First-principles data

Within DFT-LDA, intermetallic Hf4RhPd (space group #123) is found to have an E_f of -0.58 eV per atom. Te2O2I7Br (space group #1) was studied in r2SCAN+rVV10, where its calculated lowest direct bandgap equals 1.879 eV. Within HSE06 hybrid DFT, fluorite-type PtAl2 (space group Fm-3m) (-1.2% uniaxial strain along [111]) is found to have a softest optical mode frequency at q = 0 (negative if unstable) of 235.8 cm-1. intermetallic Ta5V (space group #10) was studied in PET-OMat-S (machine-learned potential), where its atomic volume equals 17.6 Å³/atom. intermetallic AgAuCuZn (space group #47) (cell parameters taken from RhAuCuZn) was studied in DFT-LDA (remark: doubtful: it relaxed to a cell whose proportions differ from the given one's by over 8%), where its N(E) within ~0.2 eV of E_F equals 0.264 states/eV per atom and its average Fermi velocity equals 10.75 10⁵ m/s. GeSnS4 (space group I-4) was studied in r2SCAN meta-GGA, where its crystal density equals 3.352 g/cm^3, its average nearest-neighbor distance equals 2.253 Å, its a equals 5.799 Å, its c equals 9.417 Å and its ⟨d⟩ from the Sn site to its 4 NNs equals 2.417 Å. Within PBE0, Fr2LiScBr2Cl4 (space group #139) is found to have a calculated lowest direct bandgap of 5.656 eV. the iridium nickel silicide IrNiSi (space group #131) was studied in GAM (remark: without LO-TO splitting), where its highest Γ-point phonon frequency equals 450 cm-1. double perovskite Sr2AlTaO6 (space group Fm-3m) was studied in DFT-LDA (remark: doubtful: it includes the strain energy of another functional's geometry), where its E_f equals -3.52 eV per atom. Within HSE06 hybrid DFT, CuTe2S (space group #8) (cell parameters taken from AgTe2S) is found to have a N(E) within ~0.2 eV of E_F of 0.268 states/eV per atom and an average Fermi velocity of 5.574 10⁵ m/s. Within PET-OMat-S (machine-learned potential), Rb2AsBr5 (space group #107) is found to have a Hill shear modulus of 4.54 GPa, a polycrystalline Young's modulus (Hill) of 11.56 GPa, an elastic constant C11 of 14.78 GPa, an elastic constant C12 of 4.89 GPa, an elastic constant C13 of 6.05 GPa and an elastic constant C33 of 13.10 GPa. In4GaSb5 (space group I-4) was studied in r2SCAN meta-GGA (remark: doubtful: the gap is so narrow that the bands may be crossed or inverted), where its calculated lowest direct bandgap equals 0.078 eV. Experimentally, Ga0.2In0.8Sb (alloy, F-43m) has a band gap of 0.23 eV (polycrystal, 300 K, electrical and optical). delafossite PtCoO2 (under biaxial strain of -1.5% in the (10-10) plane) was studied in r2SCAN meta-GGA, where its strain energy E_s equals 8.742 meV per atom and its average in-plane stress (tensile positive) equals -9.365 GPa. Within DFT (PBEsol), linzhiite (iron disilicide) (-1% strain applied along the [001] axis) is found to have a N(E) within ~0.2 eV of E_F of 0.398 states/eV per atom, an average Fermi velocity of 2.355 10⁵ m/s, a strain energy E_s of 1.670 meV per atom and a σ_uniaxial (tensile > 0) of -4.344 GPa. the cobalt hafnium silicide Co2HfSi2 (space group #139) (under biaxial strain of +1.5% in the (100) plane) was studied in r2SCAN meta-GGA, where its c equals 9.697 Å, its crystal density equals 8.799 g/cm^3, its average nearest-neighbor distance equals 2.353 Å, its shortest bond length from Co to its first coordination sphere equals 2.223 Å, its largest Co–ligand distance in the first coordination shell equals 2.241 Å and its lattice strain Δd/d_0 of the (100) planes equals -1.154 %. Within HSE06 hybrid DFT, diiron triselenide (Fe2Se3) (space group #167) is found to have an E_f of 0.03 eV per atom. Li2ZnGeTe4 (space group I-42m) was studied in DD-PBE0, where its calculated bandgap energy equals 1.20 eV. Within DFT-LDA, CaLaPdCu (space group F-43m) is found to have an E_f of -0.40 eV per atom. Within SOGGA11, InGeBi (space group #8) is found to have a N(E) within ~0.4 eV of E_F of 0.528 states/eV per atom. cadmium aluminum sulfide (CdAl2S4) (space group #111) was studied in HSE03, where its atomic volume equals 22.7 Å³/atom. As measured, CdAl2S4 (I-4) has a volume of 22.82 Å³/atom (diffraction). Within r2SCAN meta-GGA, CaInCl3 (space group Cmcm) (on the lattice of CaInBr3) is found to have a calculated lowest direct bandgap of 3.742 eV. Within DFT (PBEsol), CaIrSn3 (space group I4mm) is found to have an elastic constant C33 of 112.7 GPa, an elastic constant C44 of 6.66 GPa, a Drude plasma energy ħω_p averaged over directions of 3.752 eV, a Drude plasma frequency for light polarized in the basal plane of 3.356 eV, an intraband plasma frequency ω_p (E ∥ c) of 4.438 eV and a directionally averaged resistivity–mean free path product of 22.23 10⁻¹⁶ Ω m². Within DFT (PBEsol), intermetallic MgRh5 (space group #155) (at 3 gigapascals) is found to have a N(E) within ~0.2 eV of E_F of 1.397 states/eV per atom. Within vdW-DF2, intermetallic MgAgZn4Al6 (space group #12) is found to have a N(E) within ~0.4 eV of E_F of 0.361 states/eV per atom. the potassium lead tin antimonide K2PbSnSb2 (space group #156) (cell parameters taken from K2PbSnAs2) was studied in HSE12s, where its calculated lowest direct bandgap equals 1.228 eV. WOF3 (space group #63) (under biaxial strain of +1.6% in the (100) plane) was studied in rVV10, where its atomic volume equals 13.2 Å³/atom. Ti2SiGe (space group Amm2) was studied in DFT (PBEsol), where its B_0 equals 146 GPa. Within DFT (PBEsol), BaAgZn2 (space group R3m) (remark: without LO-TO splitting) is found to have a highest Γ-point phonon frequency of 181 cm-1. Within DD-r2SCANH, the hafnium zirconium titanium sulfide HfZrTiS6 (space group #156) is found to have a calculated lowest direct bandgap of 1.262 eV. Within HSE06 hybrid DFT, intermetallic NiPtAu2 (space group #10) is found to have a calculated bandgap energy of 0.00 eV. Within r2SCAN meta-GGA, the magnesium gallium aluminum oxide Mg2Ga3AlO8 (space group #160) is found to have an electron effective mass m* of 0.31 m_0. HfTi4S4Se6 (space group P3m1) (-2.4% uniaxial strain along [1-100]) was studied in HSE06+D3(BJ), where its calculated bandgap energy equals 0.00 eV.